[HSE] YRhIn2 [Cmcm]: volume = 21.6 Å³ per atom
[GGA-PBEsol] Al2PSb [R3m], ε_[0001] = +1.5%, uniaxial (remark: without LO-TO splitting): highest zone-center phonon = 419 cm⁻¹
[r2SCAN+rVV10+SOC] Zn2HgBeS4 [R3m]: volume = 19.4 Å³ per atom
[PET-OMat-S (machine-learned potential)] In3CuLa4 [Pmm2], ε_[010] = -0.5%, uniaxial: volume = 31.0 Å³ per atom
[r2SCAN+D3(BJ)-ATM] Zr3TaC2N2 [R-3m], +1.5% biaxial strain in the (0001) plane: volume = 12.2 Å³ per atom
[r²SCAN] ZnNiY2Si2 [Pmm2], P = 2.5 GPa (remark: without LO-TO splitting): highest zone-center phonon = 385 cm⁻¹
[GGA-PBEsol] Zr2CoSi2 [C2/m], -0.8% uniaxial strain along [010]: density of states within about 0.2 eV of the Fermi level = 0.708 states/eV per atom, energy relative to the unstrained cell = 0.630 meV/atom, uniaxial stress, positive in tension = -1.486 GPa
[Hartree-Fock] Ni2SiO4 [Fd-3m], +1.6% biaxial strain in the (110) plane (remark: without LO-TO splitting): highest zone-center phonon = 889 cm⁻¹; vs observed: unstrained Ni2SiO4 (spinel, Fd-3m): highest zone-centre phonon = 849 cm⁻¹ (Raman)